DFT results

When trigonal ordered Hg0.5Zn0.5S (P3m1, #156) (under 2 GPa) is calculated with DFT (r2SCAN), the hole effective mass m_h* harmonically averaged over directions is 0.322 m₀.

We ran PBEsol+D3 on wurtzite zinc(II) sulfide (P63mc, #186) (under biaxial strain of +1.5% in the (10-10) plane, other dimensions fixed) and found that its m_e* is 0.17 m₀. As measured, unstrained ZnS (P63mc) has an electron mass of 0.28 m_e (experimental value quoted from Madelung's 1992 compilation).